Calculated properties

Within HLE16, CoSb2O6 (P-31m, no. 162) (remark: not the ground state) is found to have a maximum spin magnetic moment on a single atom of 2.662 μ_B. When CoSb2O6 (P42/mnm) is measured, the ordered moment is 3.3 μB (for Co, give or take 0.2, extrapolated to 0 K, by neutron diffraction).
Within r2SCAN meta-GGA, HfMoZr6O16 (I222, no. 23) (remark: doubtful: two programs disagree under PBEsol) is found to have a maximum spin magnetic moment on a single atom of 1.657 μ_B.
Within DFT (PBEsol), the (11-20) face of TlCrVI6 (P312, no. 149) (10.6 Å film) is found to have a maximum spin magnetic moment on a single atom of 3.421 μ_B.
The (110) surface of TiMnIrGe (F-43m) (6.3 Å film) was studied in HSE06 hybrid DFT, where its maximum spin magnetic moment on a single atom equals 4.118 μ_B.
Within DFT (PBEsol), the (010) surface of SrVO3 (P21/m) (4.0 Å film) is found to have a maximum spin magnetic moment on a single atom of 0.712 μ_B.
Within DFT (PBEsol), the (1 1 0) face of Cd2Mn3O8 (C2/m, no. 12) (10.0 Å film) (remark: not the ground state) is found to have a maximum spin magnetic moment on a single atom of 2.561 μ_B.
Within HSE06 hybrid DFT, an isolated sheet of MnSnS4 (P2/m, no. 10) (1 layer) is found to have a maximum spin magnetic moment on a single atom of 3.559 μ_B.
Ni5O8 (C2/m) was studied in HSE06 hybrid DFT (remark: not the ground state), where its maximum spin magnetic moment on a single atom equals 1.703 μ_B.